First-principles data

Within MACE-MPA-0 (machine-learned potential), SrLi<sub>9</sub>Co<sub>2</sub> in P6/mmm is found to have a formation energy per atom of 0.25 eV atom⁻¹. Within PET-OMat-S (machine-learned potential), CuCrO<sub>2</sub> in C2/m (+1% equibiaxial strain in (001), other strain components zero) (remark: doubtful) is found to have an E<sub>strained</sub> − E<sub>unstrained</sub> of 1.936 meV atom⁻¹ and an average in-plane stress (σ<sub>xx</sub> + σ<sub>yy</sub>)/2 (tensile > 0) of 2.683 GPa. Within PBE, Hf<sub>4</sub>CN<sub>3</sub> in Cmmm is found to have a N(E) within ~0.2 eV of E<sub>F</sub> of 0.252 states/eV per atom. Pb<sub>3</sub>C<sub>2</sub>Ge in P3m1 (+1.5% (0001) biaxial strain) was studied in PBE, where its N(E) within ~0.2 eV of E<sub>F</sub> equals 0.240 states/eV per atom, its E<sub>strained</sub> − E<sub>unstrained</sub> equals 2.959 meV atom⁻¹ and its average in-plane stress (σ<sub>xx</sub> + σ<sub>yy</sub>)/2 (tensile > 0) equals 1.517 GPa. Within PET-OMat-S (machine-learned potential), In<sub>4</sub>Ga<sub>3</sub>AlN<sub>8</sub> in P3m1 is found to have a volume of 13.7 Å³/atom. W<sub>3</sub>MoO<sub>12</sub> in P4 (+1% (001) biaxial strain) was studied in PBEsol, where its lattice strain perpendicular to the (001) planes equals -0.240 %. W2Mo2Ge3Si5 in Pm was studied in PBEsol, where its formation energy per atom equals -0.36 eV atom⁻¹. Within SevenNet-l3i5+D3(BJ) (machine-learned potential), Mg<sub>3</sub>Zn<sub>2</sub>O<sub>5</sub> in R-3m (shear strain of +2.25% between the [1-100] and [11-20] directions) is found to have an E<sub>strained</sub> − E<sub>unstrained</sub> of 1.410 meV atom⁻¹ and a shear component of the stress tensor of 2.099 GPa. Within PBE, NiAs-type PtSb in P6<sub>3</sub>/mmc (+2% equibiaxial strain in (11-20), other strain components zero) (remark: doubtful) is found to have an E<sub>strained</sub> − E<sub>unstrained</sub> of 14.23 meV atom⁻¹. When unstrained PbTiO3 (tetragonal perovskite, P4mm) is measured, the highest zone-centre phonon is 626.8 cm⁻¹ (ceramic, 300 K, unpolarised Raman). Within PBEsol, tetragonal PbTiO<sub>3</sub> (+4.5% [110] uniaxial strain, lateral dimensions fixed) (remark: without LO-TO splitting) is found to have a highest-frequency Γ mode without LO–TO splitting of 664 cm⁻¹. Within MACE-MPA-0 (machine-learned potential), TiWCo<sub>4</sub> in F-43m (remark: without LO-TO splitting) is found to have a highest-frequency Γ mode without LO–TO splitting of 356 cm⁻¹. Within GFN1-xTB (tight binding), Bi<sub>2</sub>Se<sub>3</sub> in Pnma (-2.4% (010) biaxial strain) is found to have an E<sub>strained</sub> − E<sub>unstrained</sub> of 9.085 meV atom⁻¹ and an average in-plane stress (σ<sub>xx</sub> + σ<sub>yy</sub>)/2 (tensile > 0) of -2.468 GPa. Within PBE+D3(BJ), In3TeSeS in Cm, no. 8 (biaxially strained by -1% in the (100) plane) is found to have a directionally averaged hole effective mass (harmonic mean) of 0.214 m_e, an E<sub>strained</sub> − E<sub>unstrained</sub> of 0.956 meV atom⁻¹ and an average in-plane stress (σ<sub>xx</sub> + σ<sub>yy</sub>)/2 (tensile > 0) of -0.512 GPa. InLiO in P4/mmm was studied in WC (remark: without LO-TO splitting), where its highest-frequency Γ mode without LO–TO splitting equals 382 cm⁻¹. HfW<sub>2</sub>Si<sub>6</sub> in C2/m was studied in PBEsol, where its formation energy per atom equals -0.45 eV atom⁻¹. Within PBE, Zr<sub>2</sub>N<sub>2</sub>O in C2/m (remark: doubtful: it includes the strain energy of another functional's geometry) is found to have a total energy with respect to the Pm structure of -57.12 meV atom⁻¹. Within PBE+D3(BJ), InGaAlP<sub>3</sub> in Imm2 is found to have a formation energy per atom of -0.39 eV atom⁻¹. Within PBE, PtRhAl<sub>2</sub> in P4/mmm (12 GPa) is found to have a N(E) within ~0.2 eV of E<sub>F</sub> of 0.388 states/eV per atom. Within rSCAN, L12 Ni<sub>3</sub>Ga (keeping the Ni<sub>3</sub>Si lattice) is found to have a N(E) within ~0.2 eV of E<sub>F</sub> of 0.576 states/eV per atom, a mean Fermi speed of 3.159 10⁵ m/s, a spin polarisation in the vicinity of the Fermi level of -60.49 % and a largest on-site spin moment of 0.369 μB. rocksalt SiC was studied in PBE, where its N(E) within ~0.2 eV of E<sub>F</sub> equals 0.136 states/eV per atom. CrNbS<sub>2</sub>Se<sub>2</sub> in P2/m (under uniaxial strain of -1.2% in the [010] direction) was studied in rev-vdW-DF2, where its distance from selenium to the furthest atom in its first coordination sphere equals 2.594 Å and its mean lateral strain ε<sub>lat</sub> equals 0.282 %. Within PBE, TaTiB<sub>2</sub> in R-3m is found to have a N(E) within ~0.2 eV of E<sub>F</sub> of 0.370 states/eV per atom and a mean Fermi speed of 6.512 10⁵ m/s. Within HSE06@PBE, K4P3Br3 in Cm is found to have a calculated minimum vertical band gap of 2.667 eV. ZnV2O4 in I41/amd was studied in PET-OMat-S (machine-learned potential) (remark: doubtful), where its min. optical phonon freq. at Γ (imag. as negative) equals 164.1 cm⁻¹.